compound	symmetry	system	method	remark	result	measured
tetragonal Ca$_{2}$ZnN$_{2}$	I4/mmm, no. 139	biaxial ε$_{∥}$ = +0.8%, (001) plane	GLLB-SC	doubtful	mean electron effective mass 1.42 electron masses	-
trigonal PbSn$_{2}$SSe$_{2}$	P$\bar{3}$m1, no. 164	biaxial ε$_{∥}$ = -1.2%, (11$\bar{2}$0) plane	PET-OMat-S (machine-learned potential)	-	lowest optical phonon at the zone centre (negative if imaginary) -34.30 cm⁻¹	-
rhombohedral Y$_{2}$Sc$_{2}$GaN$_{5}$	R3m, no. 160	-	PET-OMat-S (machine-learned potential)	-	formation energy -1.44 eV per atom	-
orthorhombic AuSe$_{2}$NbO$_{7}$	Cmcm, no. 63	-	MACE-MPA-0+D3(BJ) (machine-learned potential)	without LO-TO splitting	highest zone-center phonon frequency 828 cm⁻¹	-
monoclinic ZrTa$_{2}$C$_{3}$	C2/m, no. 12	-	DFT-r2SCAN	-	density 11.59 g/cm³; mean distance to the nearest neighbour 2.253 Å	-
rhombohedral PtNi$_{2}$TeO$_{6}$	R3, no. 146	under uniaxial strain of -1.6% in the [11$\bar{2}$0] direction	MACE-MPA-0 (machine-learned potential)	-	energy relative to the unstrained cell 1.226 meV/atom; uniaxial stress, positive in tension -2.062 GPa	-
monoclinic Pb$_{3}$SeO$_{6}$	P2$_{1}$/m, no. 11	-	DFT (LDA)	-	mean electron effective mass 1.11 electron masses	-
orthorhombic Cu$_{3}$ZnO$_{4}$	Imm2, no. 44	-	DFT-PBE	-	net magnetic moment 0.12 μB per atom	-
In6PNAs4	Pmm2	+2.4% biaxial strain in the (001) plane	DFT-PBE	-	volume 27.2 Å³ per atom	-
YNbMo4 intermetallic	F-43m	-	DFT-PBEsol	-	lattice constant a 7.545 Å; density 8.747 g/cm³; mean distance to the nearest neighbour 2.817 Å	-
trigonal Mg$_{2}$Hg$_{4}$S$_{5}$Se	P3m1, no. 156	-	PET-OMat-S (machine-learned potential)	-	formation energy -0.53 eV per atom	-
Fe2Pt3Pd3	P-4m2	on the lattice of Fe2Pt3Ni3	DFT-PBE	-	net magnetic moment 1.02 μB per atom	-
Hf3Co4Ni2Si6	F222	-	SevenNet-0 (machine-learned potential)	-	volume 13.5 Å³ per atom	-
neodymium rhodium carbide NdRh3C	Pm-3m, no. 221	biaxial ε∥ = -1.5%, (001) plane	DFT-PBEsol	-	volume 14.3 Å³ per atom	-
monoclinic Hg$_{4}$Te$_{2}$SeS	Cm, no. 8	-	vdW-DF	-	hole mass (harmonic mean over directions) 1.273 m_e	-
tetragonal PdCoGaAl	P4mm, no. 99	under an applied pressure of 6 GPa	DFT-PBEsol	-	lattice constant a 2.848 Å; lattice constant c 6.113 Å; density 8.774 g/cm³; mean distance to the nearest neighbour 2.481 Å; shortest distance from Ga to its first shell of neighbours 2.438 Å; longest distance from Ga to its first shell of neighbours 2.848 Å	-
trigonal ordered AlP$_{0.5}$As$_{0.5}$	P3m1, no. 156	-	PBEsol+D3(BJ)-ATM	-	mean electron effective mass 0.35 electron masses	-
cubic Cs$_{2}$RbYF$_{6}$	Fm$\bar{3}$m, no. 225	-	DFT (LDA)	without LO-TO splitting	highest zone-center phonon frequency 519 cm⁻¹	-
tetragonal Sr$_{2}$HfZrO$_{6}$	P4/mmm, no. 123	-	DFT-PBEsol	-	lattice constant a 4.114 Å; lattice constant c 8.231 Å; density 6.447 g/cm³; mean distance to the nearest neighbour 2.222 Å; shortest distance from Zr to its first shell of neighbours 2.057 Å; longest distance from Zr to its first shell of neighbours 2.071 Å	-
rhombohedral Ga$_{6}$InAs$_{3}$Sb$_{4}$	R3m, no. 160	-	PET-OMat-S (machine-learned potential)	-	formation energy -0.17 eV per atom	-
tetragonal Li$_{4}$BaN$_{2}$	I4$_{1}$/amd, no. 141	-	DFT-PBEsol	-	mean electron effective mass 0.29 electron masses	-
trigonal ScAlGaN$_{3}$	P3m1, no. 156	-	PET-OMAD-S (machine-learned potential)	-	lowest optical phonon at the zone centre (negative if imaginary) 140.5 cm⁻¹	-
Ag5Pb2O6	P-31m	-1.5% biaxial strain in the (11-20) plane, other dimensions held	WC	-	density of states within about 0.4 eV of the Fermi level 0.114 states/eV per atom	-
monoclinic InTe	C2/m, no. 12	biaxial ε$_{∥}$ = -1.5%, (001) plane	HSE06@PBE	doubtful: the step to a band edge, which was taken from another method's bands, may not hold here	calculated smallest direct gap 0.665 eV	unstrained InTe (tetragonal TlSe-type, I4/mcm): band gap = 0.4 eV (77 K, scanning tunnelling spectroscopy)